Simulation summary

Crystal	Symmetry	System	Functional	Result	observed
γ′-Ni3Al	Pm-3m	+1.6% uniaxial strain along [111]	HSE	computed band gap 0.00 eV	unstrained Ni3Al (Cu3Au type, Pm-3m): band gap 0 eV (a metal, no gap)
triclinic CuBiW2O8	P1	at p = 10 GPa	GGA-PBEsol	atomic volume 11.3 Å³ per atom	CuBiW2O8 (P1) at ambient pressure: volume 13.12 Å³/atom (diffraction)